{"formula": "wurtzite magnesium telluride", "xc": "PET-OMat-S (machine-learned potential)", "atomic volume [Å³/atom]": 34.5, "experiment": "volume 33.00 Å³/atom (diffraction)"}
{"formula": "LuRbO2", "sg": "R-3m", "xc": "PBEsol", "atomic volume [Å³/atom]": 18.3, "experiment": "volume 15.98 Å³/atom (diffraction)"}
{"formula": "L12 titanium trialuminide", "sg": "Pm-3m", "case": "+3% shear strain between [110] and [001]", "xc": "EAM (force field)", "remark": "without LO-TO splitting", "ω_max(Γ) [cm⁻¹]": 405}
{"formula": "gallium vanadate", "sg": "Fd-3m", "xc": "PBEsol", "atomic volume [Å³/atom]": 11.5}